How well do first-principles methods describe BiSbTeSe2 (R3m)?

Lattice constant a
- calculated, GGA-PBEsol: 4.157 Å
- calculated, PBE+D3(BJ): 4.168 Å
- calculated, r2SCAN+D3: 4.171 Å
- calculated, r2SCAN0: 4.169 Å
- calculated, r2SCAN+D4: 4.177 Å
- calculated, revPBE+D3: 4.138 Å
- calculated, GGA-PBE: 4.217 Å
- calculated, DFT-LDA: 4.131 Å
- calculated, HSE06+D3: 4.112 Å
- calculated, r2SCAN meta-GGA: 4.194 Å
- calculated, r2SCAN+D3(BJ): 4.174 Å
- calculated, r2SCANh: 4.183 Å
- calculated, r2SCAN+rVV10: 4.174 Å
- calculated, PBE+D3: 4.166 Å
- lab: 4.16 Å (powder XRD of crushed crystals)

Lattice constant c
- calculated, r2SCAN+D4: 30.01 Å
- calculated, GGA-PBEsol: 29.02 Å
- calculated, DFT-LDA: 28.47 Å
- calculated, r2SCAN meta-GGA: 30.69 Å
- calculated, PBE+D3: 28.92 Å
- calculated, r2SCAN+rVV10: 29.81 Å
- calculated, r2SCAN0: 30.52 Å
- calculated, r2SCANh: 30.59 Å
- calculated, HSE06+D3: 28.52 Å
- calculated, PBE+D3(BJ): 28.77 Å
- calculated, r2SCAN+D3(BJ): 29.61 Å
- calculated, GGA-PBE: 31.28 Å
- calculated, revPBE+D3: 28.54 Å
- calculated, r2SCAN+D3: 29.81 Å
- lab: 29.41 Å (powder XRD of crushed crystals)

Highest zone-center phonon (calculated without LO-TO splitting)
- calculated, PET-OMAD-S+D3(BJ) (machine-learned potential): 183.3 cm⁻¹
- calculated, r2SCAN+rVV10: 185 cm⁻¹
- calculated, PBE+D3(BJ): 180.9 cm⁻¹
- calculated, SevenNet-l3i5+D3(BJ) (machine-learned potential): 179.8 cm⁻¹
- calculated, PBEsol+D3: 186.6 cm⁻¹
- calculated, rVV10: 168.6 cm⁻¹
- calculated, DFT-LDA: 181 cm⁻¹
- calculated, PET-OMat-S+D3(BJ) (machine-learned potential): 179.3 cm⁻¹
- calculated, r2SCAN+D3(BJ): 183.4 cm⁻¹
- calculated, MACE-MPA-0+D3(BJ) (machine-learned potential): 189.3 cm⁻¹
- calculated, PET-MAD-S 1.6+D3(BJ) (machine-learned potential): 183.7 cm⁻¹
- calculated, SevenNet-0+D3(BJ) (machine-learned potential): 175 cm⁻¹
- calculated, optB88-vdW: 170.9 cm⁻¹
- lab: 186.6 cm⁻¹ (5 K, polarised Raman scattering)